Computed values

Within r2SCAN, Mo2PSi (P-6m2, #187) is found to have an elastic Debye temperature of 575.3 K.
Within PBEsol, distrontium germanide (Sr2Ge) (Pnma, #62) is found to have an elastic Debye temperature of 209.8 K.
Within LDA, NbP (P-6m2) is found to have an elastic Debye temperature of 568.6 K.
Al3GaN4 (I-42m, #121) was studied in PBEsol, where its elastic Debye temperature equals 806.7 K.
Within GFN1-xTB (tight binding), Ag2BrCl (P4/mmm, #123) is found to have an elastic Debye temperature of 144.6 K.
Within PBEsol, GeSi2Sn (Pmm2, #25) is found to have an elastic Debye temperature of 368.0 K.
MoNbSi (P3m1, #156) was studied in r2SCAN, where its elastic Debye temperature equals 341.5 K.
AuK2P (Cmcm, #63) was studied in PBEsol, where its elastic Debye temperature equals 174.0 K.
Within PBEsol, hexagonal molybdenum phosphide is found to have an elastic Debye temperature of 604.5 K. When it is measured, the Debye temperature is 573 K (hexagonal WC-type, single crystal, calorimetric, specific heat).
Within PBEsol, AgAlTi (I4mm, #107) is found to have an elastic Debye temperature of 413.6 K.
C2NbTa (P-6m2, #187) was studied in r2SCAN, where its elastic Debye temperature equals 488.0 K.
stishovite (SiO2) (P42/mnm) was studied in PBEsol, where its elastic Debye temperature equals 1165 K. When SiO2 (P42/mnm) is measured, the Debye temperature is 1183 K (single crystal, from elastic constants, mean sound speed from measured single-crystal elastic constants).
AgAlCu (P3m1, #156) was studied in PBEsol, where its elastic Debye temperature equals 312.0 K.
BGaP2 (P-4m2, #115) was studied in PBEsol, where its elastic Debye temperature equals 618.5 K.
NiRu3 (P-6m2, #187) was studied in PBEsol, where its elastic Debye temperature equals 525.1 K.
Within vdW-DF2, CdCl4K2 (I4/mmm, #139) is found to have an elastic Debye temperature of 180.6 K.
BaCd3F8 (Pm-3m, #221) was studied in LDA, where its elastic Debye temperature equals 286.1 K.
SrMg2Sb2 (P-3m1) was studied in PBEsol, where its elastic Debye temperature equals 268.4 K.
Within r2SCAN, AgNiSn2 (P-3m1) is found to have an elastic Debye temperature of 257.9 K.
Within PBEsol, wurtzite InN (P63mc) (+3.6% biaxial strain in the (0001) plane) is found to have an elastic Debye temperature of 372.8 K. Experimentally, unstrained InN (P63mc) has a Debye temperature of 660 K (calorimetric, fit over narrow temperature range, heat capacity Debye fit).
Within PBEsol, Cu2IrRh (P3m1, #156) is found to have an elastic Debye temperature of 393.1 K.
NiAs-type scandium monotelluride was studied in r2SCAN, where its elastic Debye temperature equals 291.2 K.
Within r2SCAN, CsCl-type CdSr is found to have an elastic Debye temperature of 187.9 K.
HfMoSi (P3m1) was studied in r2SCAN, where its elastic Debye temperature equals 272.8 K.
Within PBEsol, HfZrN2 (P4/mmm) is found to have an elastic Debye temperature of 573.6 K.
AlB2-type TaB2 (P6/mmm) was studied in r2SCAN, where its elastic Debye temperature equals 654.1 K. In experiments on it, the Debye temperature is 452 K (calorimetric, low temperature, acoustic modes only convention, low-temperature heat capacity).
wurtzite cadmium sulphide (P63mc, #186) was studied in PBEsol, where its elastic Debye temperature equals 217.9 K. In the lab, it shows a Debye temperature of 219 K (wurtzite, 0 K).
Within PBEsol, SnSi3 (P3m1) (-2% biaxial strain in the (0001) plane) is found to have an elastic Debye temperature of 376.5 K.
Within r2SCAN, sodium (Na) (P63/mmc, #194) is found to have an elastic Debye temperature of 169.2 K. When it is measured, the Debye temperature is 159 K (hcp, calorimetric).
wurtzite zinc telluride (P63mc, #186) was studied in PET-OMAD-S (machine-learned potential), where its elastic Debye temperature equals 220.5 K. In the lab, ZnTe (zincblende, F-43m) shows a Debye temperature of 223 K (from elastic constants, low-temperature limit).
YCu (Pm-3m) was studied in r2SCAN, where its elastic Debye temperature equals 298.9 K. Experimentally, YCu (Pnma) has a Debye temperature of 260 K (calorimetric, calorimetry 2-80 K).
AsIn3P2 (I-4m2, #119) was studied in PBEsol, where its elastic Debye temperature equals 273.3 K.